Simulation summary

Measurements on Ba2CaB6O12 (R-3) find an optical gap of 6.97 eV (single crystal, UV transmission cutoff).
Task: estimate the r2SCAN + SOC result for rhombohedral Ba2CaB6O12 (R-3).
Answer: r2SCAN+SOC band gap 5.71 eV

Task: estimate the r2SCAN+rVV10 result for monoclinic Y4PtTe2Se (P2/m).
Answer: formation energy -1.65 eV atom⁻¹

Q: What does r2SCAN+rVV10 give for ClO2F (Cc)?
A: The conduction-band effective mass along c is 2.1 m_e and the electron effective mass along [010] is 15 m_e.

Q: What does r2SCAN give for orthorhombic Y3In11 (Immm)?
A: The N(EF) is 0.45 per eV per atom.

Q: What does r2SCAN give for orthorhombic lanthanum trialuminide (Cmcm)?
A: The optical reflectivity R at 450 nm is 59 %, the optical reflectivity R at 550 nm is 60 %, the optical reflectivity R at 633 nm is 60 % and the optical reflectivity R at 650 nm is 60 %.

Q: What does HSE06 give for Cu2S2O7 (C2/c)?
A: The calculated bandgap is 3.77 eV.

Task: estimate the r2SCAN result for hexagonal copper (P6/mmm).
Answer: shortest Cu–Cu distance 2.35 Å

Task: estimate the r2SCAN result for tetragonal Pd2MnAl (P4/mmm).
Answer: volume-normalized absorption cross section of a small nanosphere in water (400–700 nm) 15 μm²/μm³ and volume-normalized absorption cross section of a small nanosphere in water (700–1350 nm) 5.2 μm²/μm³